First-principles data

PBE gives monoclinic HNaO (biaxially strained by +1% in the (001) plane) (remark: doubtful) a harmonic mean of the directional hole effective masses of 1.417 m₀.
PBE gives Sn2GeSi5 [R3m] (+2% biaxial strain in the (100) plane) a V/N of 25.4 A^3/atom.
PBE+U predicts that InFeO2 [Fddd] has a V/N of 12.8 A^3/atom.
PBE+D3 predicts that an ultrathin sheet of AuCl (gold chloride) (both in-plane lattice constants changed by -1%) has a harmonic mean of the directional hole effective masses of 0.365 m₀, a ΔE vs. the undeformed cell of 0.861 meV per atom and a mean in-plane 2D stress (positive = tensile) of -0.199 N/m.
Stillinger-Weber (force field) gives cubic HgS (mercury sulfide) [F-43m] (in the unit cell of HgSe) a Voigt–Reuss–Hill shear modulus of 23.36 GPa, a polycrystalline Young's modulus (Hill) of 59.99 GPa, a C11 of 69.82 GPa, a C12 of 34.60 GPa, a C44 of 28.22 GPa and a Poisson's ratio ν<sub>H</sub> in the Hill approximation of 0.284. Experimentally, unstrained HgS (β, F-43m) has a C11 of 81.3 GPa (300 K), a C12 of 62.2 GPa (300 K) and a C44 of 26.4 GPa (300 K).
r²SCAN predicts that Pb2STe [P4/nmm] (at 4.5 GPa) has a V/N of 28.6 A^3/atom.
PBE gives cubic KRhIn intermetallic [F-43m] a computed bandgap of 0.00 eV.
HSE06@PBE gives tetragonal KLaAu<sub>4</sub>O<sub>8</sub> (potassium lanthanum gold oxide) [I-4] a computed minimum direct band gap of 3.260 eV.
PBEsol predicts that tetragonal Hf<sub>2</sub>Ti<sub>2</sub>MoN<sub>5</sub> (hafnium titanium molybdenum nitride) [I4mm] has a V/N of 10.3 A^3/atom.
HSE06@PBE gives orthorhombic HfZr<sub>3</sub>O<sub>8</sub> (hafnium zirconium oxide) [Amm2] (at 10 GPa) a computed minimum direct band gap of 6.281 eV.
HSE06 predicts that orthorhombic SiSn [Imm2] has a computed minimum direct band gap of 0.263 eV.
GLLB-SC predicts that AsNbO4 [Pna21] (+2.4% uniaxial strain along [001], other dimensions held) has a computed bandgap of 4.75 eV.
PBEsol predicts that tetragonal LaYAl<sub>2</sub>O<sub>6</sub> (lanthanum yttrium aluminum oxide) [P4/mmm] (at 20 GPa) has a length of lattice vector a of 3.628 Å, a unit-cell edge length c of 7.249 Å, a theoretical density of 6.575 g/cm3, a ⟨d<sub>NN</sub>⟩ of 1.954 Å, a shortest La–X distance (X in the first shell) of 2.565 Å and a d<sub>max</sub> from La to its first coordination shell of 2.601 Å.
PBEsol gives monoclinic ZrTiC<sub>2</sub> (zirconium titanium carbide) [P2/m] a theoretical density of 5.813 g/cm3, a ⟨d<sub>NN</sub>⟩ of 2.181 Å, a length of lattice vector a of 2.896 Å, a unit-cell edge length b of 2.978 Å, a unit-cell edge length c of 5.465 Å and a conventional-cell β of 98.71 degrees.
PET-MAD-S 1.6 (machine-learned potential) gives cubic Zn<sub>3</sub>P<sub>2</sub> (zinc phosphide) [Pn-3m] a V/N of 18.0 A^3/atom. Experimentally, Zn3P2 (P42/nmc) has a volume of 18.59 Å³/atom (diffraction).
MACE-MPA-0 (machine-learned potential) predicts that Sr2TaSnO6 [P4/mmm] (remark: without LO-TO splitting) has a highest-frequency Γ mode without LO–TO splitting of 581 cm^-1.
SCAN predicts that cubic antiperovskite AuORb<sub>3</sub> has a Poisson's ratio ν<sub>H</sub> in the Hill approximation of 0.265, a longitudinal wave velocity of the polycrystalline aggregate of 2.655 km s⁻¹, an aggregate shear-wave velocity V<sub>S</sub> of 1.500 km s⁻¹ and a Debye temperature (elastic) of 154.6 K.
PET-OMat-S (machine-learned potential) predicts that tetragonal MnPd<sub>2</sub>Al intermetallic [I4/mmm] (remark: not the ground state) has a heat of formation of -0.60 eV per atom.
PET-OMat-S (machine-learned potential) predicts that orthorhombic MnRuPt<sub>2</sub>Ni<sub>4</sub> intermetallic [Pmm2] has a Voigt–Reuss–Hill shear modulus of 84.17 GPa, a polycrystalline Young's modulus (Hill) of 218.0 GPa, a Poisson's ratio ν<sub>H</sub> in the Hill approximation of 0.295, a longitudinal wave velocity of the polycrystalline aggregate of 4.788 km s⁻¹, an aggregate shear-wave velocity V<sub>S</sub> of 2.581 km s⁻¹ and a Debye temperature (elastic) of 366.4 K.
PBEsol gives hexagonal SnC (tin carbide) [P6<sub>3</sub>mc] (uniaxial [1-100] strain of -1.6%) a ΔE vs. the undeformed cell of 3.156 meV per atom and a uniaxial stress σ (positive in tension) of -3.777 GPa.
PBEsol predicts that tetragonal Al<sub>2</sub>AsSb [P4/mmm] (at 4 GPa) (remark: doubtful) has an avg. Fermi velocity v<sub>F</sub> of 6.368 10⁵ m/s.
SevenNet-l3i5 (machine-learned potential) predicts that rhombohedral Mg<sub>3</sub>Al<sub>2</sub>O<sub>6</sub> (magnesium aluminum oxide) [R3m] (at 12 GPa) has a V/N of 10.1 A^3/atom.
PBE gives rhombohedral Sc<sub>2</sub>Pt<sub>8</sub>GaSb (scandium platinum gallium antimonide) [R3m] (in the unit cell of Lu<sub>2</sub>Pt<sub>8</sub>GaSb) a computed bandgap of 0.00 eV.
PBE gives rhombohedral Ni<sub>3</sub>Au<sub>3</sub>Sn<sub>2</sub> intermetallic [R-3m] a D(E) averaged from about 0.2 eV below to about 0.2 eV above E<sub>F</sub> of 0.454 states/eV per atom.
PBE+D3(BJ) gives ZrPtS4 [P2/m] (-1.5% uniaxial strain along [010]) a length of lattice vector a of 5.655 Å, a unit-cell edge length b of 3.554 Å, a unit-cell edge length c of 5.846 Å, a theoretical density of 5.864 g/cm3, a ⟨d<sub>NN</sub>⟩ of 2.446 Å and a shortest Pt–X distance (X in the first shell) of 2.413 Å.
PBE predicts that MgY2Te4 [P-6m2] has a harmonic mean of the directional hole effective masses of 0.722 m₀.
r²SCAN+D3(BJ) gives monoclinic InGa<sub>3</sub>Al<sub>2</sub>N<sub>6</sub> (indium gallium aluminum nitride) [Cm] a computed minimum direct band gap of 2.101 eV.
PET-OMat-S+D3(BJ) (machine-learned potential) gives BaNb2Bi2O11 [R-3m] (remark: without LO-TO splitting) a highest-frequency Γ mode without LO–TO splitting of 900 cm^-1.
PBEsol predicts that monoclinic Cl<sub>3</sub>Cs<sub>4</sub>N<sub>3</sub> [Cm] (remark: doubtful) has a m<sub>e</sub>* of 2.60 m₀.
PBE predicts that Zn2SnGeO6 [R3] (-4.5% biaxial strain in the (0001) plane) has a length of lattice vector a of 4.987 Å, a unit-cell edge length c of 14.33 Å, a theoretical density of 6.747 g/cm3, a ⟨d<sub>NN</sub>⟩ of 1.931 Å, a shortest Zn–X distance (X in the first shell) of 1.959 Å and a d<sub>max</sub> from Zn to its first coordination shell of 1.976 Å.
SCAN gives cubic Ti<sub>2</sub>MnOs intermetallic [Fm-3m] (at 3 GPa) a V/N of 13.6 A^3/atom.
MACE-MPA-0 (machine-learned potential) gives TiVO4 [Cm] (+1% uniaxial strain along [010]) a ΔE vs. the undeformed cell of 0.613 meV per atom and a uniaxial stress σ (positive in tension) of 1.615 GPa.